Simulation summary

YCu4Ga2 (I4/mmm) (on the lattice of YCu4Al2) was studied in GGA-PBEsol, where its resistivity from phonons at 300 K (in the basal plane) equals 18.36 μΩ cm, its resistivity from phonons at 300 K (along c) equals 17.29 μΩ cm, its electron-phonon coupling constant λ equals 0.377 and its electrons' mean free path at 300 K equals 8.216 nm.
Ti2PtNiCu2Al2 (P-4m2) was studied in r²SCAN, where its resistivity from phonons at 300 K (in the basal plane) equals 59.84 μΩ cm, its resistivity from phonons at 300 K (along c) equals 60.16 μΩ cm, its electron-phonon coupling constant λ equals 0.348 and its electrons' mean free path at 300 K equals 4.171 nm.
CaPd2PAs (I4mm) was studied in r²SCAN, where its resistivity from phonons at 300 K (in the basal plane) equals 36.32 μΩ cm, its resistivity from phonons at 300 K (along c) equals 14.88 μΩ cm, its electron-phonon coupling constant λ equals 0.525 and its electrons' mean free path at 300 K equals 5.901 nm.
ScRhCu2 (I4/mmm) was studied in r²SCAN, where its resistivity from phonons at 300 K (in the basal plane) equals 12.58 μΩ cm, its resistivity from phonons at 300 K (along c) equals 10.72 μΩ cm, its electron-phonon coupling constant λ equals 0.164 and its electrons' mean free path at 300 K equals 18.45 nm.
Within r²SCAN, Hf2C (R-3m) is found to have a resistivity from phonons at 300 K (in the basal plane) of 31.00 μΩ cm, a resistivity from phonons at 300 K (along c) of 52.17 μΩ cm, an electron-phonon coupling constant λ of 0.709 and an electrons' mean free path at 300 K of 4.185 nm.
Within GGA-PBEsol, HfSb2 (P4/nmm) is found to have a resistivity from phonons at 300 K (in the basal plane) of 24.11 μΩ cm, a resistivity from phonons at 300 K (along c) of 115.2 μΩ cm, an electron-phonon coupling constant λ of 0.542 and an electrons' mean free path at 300 K of 6.496 nm.
Within r²SCAN, CaPtAuIn (R3m) (on the lattice of SrPtAuIn) is found to have a resistivity from phonons at 300 K (in the basal plane) of 21.31 μΩ cm, a resistivity from phonons at 300 K (along c) of 97.78 μΩ cm, an electron-phonon coupling constant λ of 0.871 and an electrons' mean free path at 300 K of 4.526 nm.
Sc2NiAg (P4/mmm) was studied in r²SCAN, where its resistivity from phonons at 300 K (in the basal plane) equals 20.42 μΩ cm, its resistivity from phonons at 300 K (along c) equals 20.73 μΩ cm, its electron-phonon coupling constant λ equals 0.487 and its electrons' mean free path at 300 K equals 4.679 nm.
HfGe (P63/mmc) (started as NiAs type) was studied in GGA-PBEsol, where its resistivity from phonons at 300 K (in the basal plane) equals 27.16 μΩ cm, its resistivity from phonons at 300 K (along c) equals 22.12 μΩ cm, its electron-phonon coupling constant λ equals 0.265 and its electrons' mean free path at 300 K equals 10.63 nm. Experimentally, HfGe (Pnma) has a resistivity of 160 μΩ cm (polycrystal, 293 K, four-probe).
Within GGA-PBEsol, ScZrNi4Ga2 (P-6m2) (on the lattice of LaZrNi4Ga2) is found to have a resistivity from phonons at 300 K (in the basal plane) of 24.96 μΩ cm, a resistivity from phonons at 300 K (along c) of 75.06 μΩ cm, an electron-phonon coupling constant λ of 0.446 and an electrons' mean free path at 300 K of 4.056 nm.
TaPt2Cu (I4/mmm) was studied in r²SCAN, where its resistivity from phonons at 300 K (in the basal plane) equals 32.18 μΩ cm, its resistivity from phonons at 300 K (along c) equals 24.25 μΩ cm, its electron-phonon coupling constant λ equals 0.200 and its electrons' mean free path at 300 K equals 14.15 nm.
Within r²SCAN, LaPtGe2Si (I4mm) (on the lattice of LaNiGe2Si) is found to have a resistivity from phonons at 300 K (in the basal plane) of 13.56 μΩ cm, a resistivity from phonons at 300 K (along c) of 38.53 μΩ cm, an electron-phonon coupling constant λ of 0.351 and an electrons' mean free path at 300 K of 11.06 nm.
TaNiSi (F-43m) (-1% biaxial strain in the (001) plane) was studied in r²SCAN (remark: doubtful), where its resistivity from phonons at 300 K (in the basal plane) equals 69.75 μΩ cm, its resistivity from phonons at 300 K (along c) equals 73.96 μΩ cm, its electron-phonon coupling constant λ equals 1.243 and its electrons' mean free path at 300 K equals 1.500 nm.
Within r²SCAN, Mo2Co (I4/mcm) is found to have a resistivity from phonons at 300 K (in the basal plane) of 71.71 μΩ cm, a resistivity from phonons at 300 K (along c) of 57.13 μΩ cm, an electron-phonon coupling constant λ of 0.994 and an electrons' mean free path at 300 K of 1.520 nm.
Within r²SCAN, PdNiGe (P4/nmm) (+0.5% uniaxial strain along [001]) is found to have a resistivity from phonons at 300 K (in the basal plane) of 11.73 μΩ cm, a resistivity from phonons at 300 K (along c) of 12.42 μΩ cm, an electron-phonon coupling constant λ of 0.124 and an electrons' mean free path at 300 K of 25.24 nm.
LaCdGa2Al (I-4m2) was studied in r²SCAN, where its resistivity from phonons at 300 K (in the basal plane) equals 39.91 μΩ cm, its resistivity from phonons at 300 K (along c) equals 34.21 μΩ cm, its electron-phonon coupling constant λ equals 0.424 and its electrons' mean free path at 300 K equals 6.530 nm.